Calculated properties

formula	space group	system	functional	remark	result	experimental value
SnCuSbTe	R3m	-	PET-MAD-S 1.6 (machine-learned potential)	-	single-crystal elastic constant C44 13.77 GPa; Poisson's ratio (Voigt–Reuss–Hill average) 0.327; polycrystalline longitudinal sound velocity 3.452 km s⁻¹; polycrystalline transverse sound velocity 1.751 km s⁻¹; Debye temperature from elastic wave velocities 187.6 K	-
Al6C3Te2S	C2	-	DFT-PBEsol	-	ΔE$_f$ -0.2 eV per atom	-
AlPdLi$_2$	F$\bar{4}$3m	-	PET-OMAD-S (machine-learned potential)	-	ΔE$_f$ -0.5 eV per atom	-
LaZnGa	Ima2	-	HISS	-	calculated band gap 0.0 eV	-
Ti$_3$TaCN	Cm	-	PET-OMat-S (machine-learned potential)	-	volume per atom 13 Å3/atom	-
PbSiO4	P2221	-	hybrid DFT (HSE06)	-	ΔE$_f$ -1.6 eV per atom	-
Au$_2$HPS$_4$	P1	under biaxial strain of +1% in the (001) plane	hybrid DFT (HSE06)	-	calculated band gap 3.1 eV	-
NiAs-type vanadium monosulfide	-	-	hybrid DFT (HSE06)	-	minimum optical phonon frequency ω$_{min}$ at the Γ point (imaginary modes negative) 180.2 cm⁻¹	-
CoNb$_2$	I4/mcm	under biaxial strain of -1.5% in the (110) plane	DFT-PBEsol	-	volume per atom 15 Å3/atom	-
Si2Al	P4/mmm	-	hybrid DFT (HSE06)	-	calculated band gap 0.0 eV	-
TiTaMo2	F-43m	-	DFT (r2SCAN)	without LO-TO splitting	maximum zone-center phonon frequency (no LO-TO splitting) 267 cm⁻¹	-
r-boron nitride	-	P = 1 GPa	r2SCAN+rVV10	-	calculated E$_g$ (direct) 5.390 eV	BN (hexagonal (h-BN), P63/mmc): smallest direct gap 6.4 eV (film, 300 K, photocurrent spectroscopy)
ZnBeSe$_2$	Cm	-	r2SCAN+D3(BJ)-ATM	doubtful: it includes the strain energy of another functional's geometry	ΔE$_f$ -0.9 eV per atom	-
ordered Al$_{0.5}$In$_{0.5}$P$_{0.25}$As$_{0.25}$Sb$_{0.5}$	Cm	-	MACE-MPA-0 (machine-learned potential)	-	minimum optical phonon frequency ω$_{min}$ at the Γ point (imaginary modes negative) 42.10 cm⁻¹	-
SnCdLi$_2$Br$_6$	R3	-	PBEsol+D3(BJ)	doubtful: it includes the strain energy of another functional's geometry	ΔE$_f$ -1.3 eV per atom	-
Rb2PdO2	Immm	-	DFT (r2SCAN)	without LO-TO splitting	maximum zone-center phonon frequency (no LO-TO splitting) 506 cm⁻¹	-
PdTa$_2$Sb$_3$	P$\bar{4}$m2	-	DFT-PBEsol	-	B$_0$ 146 GPa	-
ordered ZnS$_{0.75}$Te$_{0.25}$	P$\bar{4}$m2	-	B1WC	-	calculated band gap 2.0 eV	-
ordered Cd$_{0.25}$Hg$_{0.5}$Zn$_{0.25}$S	Cm	under uniaxial strain of -1% in the [100] direction	GW (G0W0@HSE06)	-	calculated band gap 1.5 eV	-
ScAlO2Cl2	Pmm2	-	RPA@r2SCAN	-	ΔE$_f$ -2.9 eV per atom	-
ordered Mg$_{0.2}$Cd$_{0.8}$Te	I$\bar{4}$	-	DFT-PBEsol	-	single-crystal elastic constant C13 34.67 GPa; single-crystal elastic constant C33 51.01 GPa; single-crystal elastic constant C44 18.88 GPa; Poisson's ratio (Voigt–Reuss–Hill average) 0.349; polycrystalline longitudinal sound velocity 3.271 km s⁻¹; polycrystalline transverse sound velocity 1.577 km s⁻¹	-
InZn2	C2/m	-	rMS-RPBEl	-	volume per atom 18 Å3/atom	-
BiMgBaF	P4/nmm	-	DFT (r2SCAN)	doubtful	hole effective mass (harmonic mean over directions) 0.393 m_0	-
As$_2$S$_2$Se	R3m	-	r2SCAN+D3(BJ)	doubtful: two programs disagree under rev-vdW-DF2	m$_e$* 0.22 m_0	-